DFT results

copper(I) bromide (P-3m1) by r2SCAN+rVV10 => density 5.50 g/cm³, energy above competing phases 42 meV/atom, cohesive energy 3.12 eV/atom; vs experiment: CuBr (F-43m): density 5.05 g/cm³, cohesive energy 2.9 eV per atom
P3BrCl14 (I4/m) by diffusion Monte Carlo on cohesion (with LDA's fixed nodes, against r2SCAN+rVV10) => correction by diffusion Monte Carlo to the cohesive energy -0.10 eV per atom
ordered CsI0.75Cl0.25 (P4/mmm) by r2SCAN+rVV10 => density 4.53 g/cm³, energy above competing phases 18 meV/atom, cohesive energy 3.02 eV/atom
NaAgS (Cmcm) by HSEsol => net moment 0.0 μB/atom
terbium tetraboride (P4/mbm), non-spin-polarized by PBE => energy of formation -0.6 eV/atom
CuHg2AsSe4 (Cmc21) by r2SCAN+rVV10 => volume 25 Å³/atom
copper(II) sulfide (Fm-3m) by PBE => volume 15 Å³/atom; vs experiment: CuS (P63/mmc): volume 16.96 Å³/atom (295 K, diffraction)
Ag2SnCl6 (P-31c) by r2SCAN+rVV10 => net moment 0.0 μB/atom
Zr2Ti2MoCu (P4/mmm) by r2SCAN => calculated band gap 0.0 eV
Sc2SnC MAX phase by the RPA on formation and cohesion (on PBEsol's orbitals) => cohesive energy by the RPA 5.12 eV per atom
beta-NaFeO2-type lithium thiogallate, wavelength: 2090 by at 2090 nm, r2SCAN carried to HSE06's gap by Miller's rule => largest phase-matched effective d at 2090 nm 3.83 pm/V, phase-matched d²/n³ at 2090 nm 1.62 pm²/V², powder's d at 2090 nm 3.94 pm/V, largest d for like polarisations at 2090 nm 7.72 pm/V
P (I4/mmm) by r2SCAN+rVV10 => net moment 0.0 μB/atom
cubic BaVO3 by r2SCAN+U+rVV10 => largest atomic moment 0.93 μB, magnetisation 0.19 T, size of the spin polarisation at Fermi level 100 %, lead of parallel spins over the best other order 18 meV per magnetic atom
As2SeS2 (Cmc2_1) by r2SCAN+rVV10 => lowest optical vibration at Γ 42 cm⁻¹, highest vibration at Γ, with the longitudinal shift 381 cm⁻¹
Cs2Rb5CuF9 (C2/m) by r2SCAN => largest atomic moment 0.70 μB, magnetisation 0.00 T, lead of parallel spins over the best other order -87.2 meV per magnetic atom
tungsten trioxide (Pnma) by HSE06 => calculated least direct gap 3.60 eV; vs experiment: WO3 (P21/c): smallest direct gap 3.5 eV (direct optical gap, photoelectrochemical)
Zr3Pt3As4 (I-43d) by HSE06 => calculated band gap 1.6 eV
ScTiCo2 (Fm-3m), (311) facet by r2SCAN => surface energy 2.4 J/m2
Li3Si (Cm) by PBE => volume 16 Å³/atom
GaAlPoTe4 (I-4) by HSE06 => calculated least direct gap 2.06 eV
Y2CrO5 (Pnma) by r2SCAN+U => lead of parallel spins over the best other order -1 meV per magnetic atom
WOsB6 (Imm2) by PBE => energy of formation -0.2 eV/atom
NdSmN2 (R-3m) by HSE06 (remark: 4f levels left out) => calculated band gap 0.6 eV
Li4Fe5MoO10 (C2) by r2SCAN+U => largest atomic moment 3.99 μB, magnetisation 0.73 T, lead of parallel spins over the best other order -67 meV per magnetic atom